LDA predicts that PbGe<sub>3</sub>O<sub>8</sub> [Cmmm] has a V/N of 10.2 Å^3/atom.

GFN1-xTB (tight binding) gives Ga<sub>3</sub>AlN<sub>4</sub> [R3m] (+0.8% uniaxial strain along [11-20]) a V/N of 12.8 Å^3/atom.

vdW-DF2 predicts that In2BiPO8 [Immm] has a V/N of 12.9 Å^3/atom.

PBEsol predicts that YTiNbIr<sub>2</sub> [I-4m2] has a V/N of 19.4 Å^3/atom.

LDA predicts that CaAg4P2 [Cmmm] has a V/N of 17.2 Å^3/atom.

SOGGA gives Ba<sub>3</sub>Mg<sub>2</sub>As<sub>4</sub> [C2/m] (at 6 GPa) a V/N of 25.5 Å^3/atom.

SevenNet-0 (machine-learned potential) predicts that Ag<sub>2</sub>In [Cmcm] (+1.5% biaxial strain in the (001) plane) has a V/N of 19.8 Å^3/atom.

SevenNet-0 (machine-learned potential) gives LaZrAu<sub>2</sub>Ge<sub>2</sub> [P-3m1] a V/N of 21.6 Å^3/atom.

PET-OMat-S (machine-learned potential) predicts that YbAg<sub>2</sub>Si<sub>2</sub> [Fmmm] has a V/N of 18.3 Å^3/atom.

PBEsol gives NaLiSe [R-3m] a V/N of 20.3 Å^3/atom.

N12-SX gives Ba2CdWO6 [I4/m, tetragonal] (at a pressure of 2 GPa) a V/N of 14.6 Å^3/atom.

rigid-ion Morse (force field) gives nickel(II) orthosilicate spinel (-1.5% biaxial strain in the (111) plane) a V/N of 9.3 Å^3/atom. When unstrained Ni2SiO4 (Fd-3m) is measured, the volume is 9.30 Å³/atom (296 K, diffraction).

SCAN gives Mg<sub>2</sub>Ti<sub>4</sub>CN [P-3m1] a V/N of 15.0 Å^3/atom.

SOGGA gives Sc2Bi3Sb3S12 [R3] a V/N of 24.9 Å^3/atom.

r2SCAN gives Ni<sub>3</sub>SnN [Pm-3m] (+3% biaxial strain in the (111) plane) a V/N of 11.8 Å^3/atom.

LDA gives Y<sub>2</sub>Sc<sub>2</sub>Se<sub>3</sub>S [Pm] (-1% biaxial strain in the (001) plane) a V/N of 20.1 Å^3/atom.

LDA gives LiZrRuAs [F-43m] a V/N of 14.3 Å^3/atom.

r2SCAN+D4 gives MgCdZn<sub>3</sub>S<sub>5</sub> [R3m] (-1% biaxial strain in the (0001) plane) a V/N of 20.8 Å^3/atom.

r2SCAN gives Ga<sub>2</sub>AsBi [I-42d] a V/N of 27.0 Å^3/atom.

SevenNet-0 (machine-learned potential) predicts that Ga<sub>4</sub>NP<sub>2</sub>As [Cm] has a V/N of 19.3 Å^3/atom.

PBEsol gives Cd2Hg3STe4 [Cm] (-2.4% uniaxial strain along [010]) a V/N of 32.0 Å^3/atom.

HSE06+D3(BJ) predicts that YBiO2I2 [P4mm] has a V/N of 22.8 Å^3/atom.

r2SCAN+rVV10 gives vanadium monosulfide [Cm] a V/N of 13.9 Å^3/atom. In experiments on VS (P63/mmc), the volume is 14.21 Å³/atom (diffraction).

PET-MAD-S 1.6 (machine-learned potential) predicts that CdSnF<sub>6</sub> [P312] has a V/N of 14.6 Å^3/atom. In experiments on CdSnF6 (R-3), the volume is 15.06 Å³/atom (diffraction).

HSE06 gives TaNbCo<sub>4</sub>Al<sub>6</sub> [I4/mmm] (-0.5% biaxial strain in the (100) plane) a V/N of 12.8 Å^3/atom.

LDA gives Y<sub>4</sub>AsBiSb<sub>2</sub> [Cmmm] a V/N of 26.9 Å^3/atom.

PBEsol predicts that V<sub>4</sub>Mo<sub>3</sub>W [Fmmm] has a V/N of 14.2 Å^3/atom.

HSE06 predicts that YTi<sub>2</sub>Al<sub>6</sub> [P6/mmm] has a V/N of 17.4 Å^3/atom.

SOGGA gives lanthanum disilicide [P6<sub>3</sub>mc] a V/N of 22.2 Å^3/atom.

AM05 gives T′-lanthanum cuprate [I4/mmm] (-2.25% biaxial strain in the (100) plane) a V/N of 13.8 Å^3/atom. Measurements on unstrained La2CuO4 (Cmce) find a volume of 13.58 Å³/atom (diffraction).

r2SCAN predicts that LaAuPdGe<sub>2</sub> [I-4m2] has a V/N of 20.1 Å^3/atom.

HSE06 gives Rb<sub>2</sub>Na<sub>4</sub>Ag<sub>2</sub>SO<sub>3</sub> [Pm] a V/N of 21.8 Å^3/atom.